Computed values

We ran Stillinger-Weber (force field) on ZnCd$_6$SeTe$_6$ in Cm and found that its lowest optical phonon at the zone centre (negative if imaginary) is 47.79 cm⁻¹.
When Mg2ScNbO6 in Pmm2 is calculated with SevenNet-0 (machine-learned potential), the lowest optical phonon at the zone centre (negative if imaginary) is -207.4 cm⁻¹.
When Al3PAs2 in I-4m2 (+3.6% uniaxial strain along [001]) is calculated with DFT-PBE, the lattice constant a is 3.957 Å, the lattice constant c is 17.55 Å, the density is 3.162 g/cm³, the mean distance to the nearest neighbour is 2.451 Å, the shortest distance from P to its first shell of neighbours is 2.420 Å and the longest distance from P to its first shell of neighbours is 2.420 Å.
We ran DFT-r2SCAN on Eu2CrMnSb4 in Imm2 and found that its largest spin moment on one atom is 6.807 μB.
When the molybdenum tungsten selenide MoW$_2$Se$_9$ in Cmmm is calculated with DFT-PBE, the volume is 32.8 Å³/atom.
We ran DFT-PBEsol on Li2GeCrS6 in R3 (remark: doubtful) and found that its density of states within about 0.2 eV of the Fermi level is 0.224 states/eV per atom.
When CrTi$_2$S$_2$Se$_4$ in P3m1 is calculated with DFT-PBE, the magnetic moment is 0.25 μB/atom.
We ran DFT-PBE on the tantalum molybdenum nitride TaMoN$_2$ in P-6m2 and found that its density of states within about 0.2 eV of the Fermi level is 0.469 states/eV per atom and its mean Fermi velocity is 4.646 10⁵ m/s.
We ran DFT-PBEsol on FeNi$_2$ intermetallic in I4/mmm (biaxially strained by +2.4% in the (001) plane, cell otherwise fixed) and found that its magnetic moment is 1.28 μB/atom. Experiment gives unstrained FeNi2 (alloy, Fm-3m) a saturation moment per atom of 1.444 μB (2 K, SQUID).
We ran DFT-PBEsol on the hafnium zirconium tantalum oxide Hf$_2$ZrTaO$_8$ in Amm2 (uniaxial strain ε = -1.5% along [010]) and found that its lattice constant a is 3.596 Å, its lattice constant b is 7.029 Å, its lattice constant c is 10.24 Å, its density is 9.717 g/cm³, its mean distance to the nearest neighbour is 2.051 Å and its shortest distance from Zr to its first shell of neighbours is 2.073 Å.
When a freestanding sheet of GeSnTe$_4$ is calculated with DFT-r2SCAN, the work function is 5.06 eV.
We ran PW91 on a sheet of Zr3Cl4F2 (+1.5% uniaxial strain in its plane, at right angles to a shortest lattice vector) (remark: doubtful) and found that its electron effective mass is 1.26 m_e.
When NiPd intermetallic in Pm-3m is calculated with DFT-PBEsol, the magnetic moment is 0.51 μB/atom.
When Cd$_3$B$_2$Sn$_3$C$_2$ in P-6m2 (+1.6% isotropic strain within the (0001) plane) is calculated with DFT-PBE (remark: doubtful), the density of states within about 0.2 eV of the Fermi level is 0.230 states/eV per atom.
When CaBi2Pb in P4/mmm is calculated with PET-OMat-S (machine-learned potential) (remark: without LO-TO splitting), the highest zone-center phonon is 133 cm-1.
We ran DFT-PBE on CdLi$_2$SiS$_4$ in I-4 and found that its lattice constant a is 5.650 Å, its lattice constant c is 10.65 Å, its density is 2.759 g/cm³, its mean distance to the nearest neighbour is 2.280 Å, its shortest distance from S to its first shell of neighbours is 2.150 Å and its longest distance from S to its first shell of neighbours is 2.552 Å. When CdLi2SiS4 (orthorhombic, Pmn21) is measured, the density is 2.88 g/cm³ (X-ray density).
We ran DFT-r2SCAN on Mg2Zn3O5 in Cm and found that its formation energy is -2.16 eV/atom.
When the scandium yttrium aluminum oxide ScY$_2$AlO$_6$ in R3 is calculated with DFT (LDA), the calculated band gap is 4.38 eV.
We ran PET-OMat-S (machine-learned potential) on V$_3$Ti$_3$C$_2$N$_4$ in C2/m and found that its formation energy is -1.18 eV/atom.
We ran DFT-PBE on the hafnium tantalum carbide HfTaC$_2$ in R-3m and found that its volume is 11.8 Å³/atom.
We ran PET-OMat-S (machine-learned potential) on T2-V$_5$B$_2$Si (uniaxial strain ε = -1.2% along [100]) and found that its energy relative to the unstrained cell is 2.264 meV/atom and its uniaxial stress, positive in tension is -5.349 GPa.
When VO in Pm-3m is calculated with DFT-PBEsol, the density of states within about 0.2 eV of the Fermi level is 0.591 states/eV per atom, the shear modulus (Hill average) is 164.9 GPa, the Young's modulus (Hill average) is 414.4 GPa, the elastic constant C11 is 623.4 GPa, the elastic constant C12 is 113.8 GPa and the elastic constant C44 is 122.3 GPa.
We ran DFT-PBEsol on the hafnium vanadium oxide HfVO$_4$ in Pmn2$_1$ (remark: doubtful) and found that its shortest distance from V to another atom is 1.760 Å.
When Cs$_2$PdCl$_6$ (cesium hexachloropalladate) in Fm-3m is calculated with HSEsol, the calculated band gap is 2.58 eV.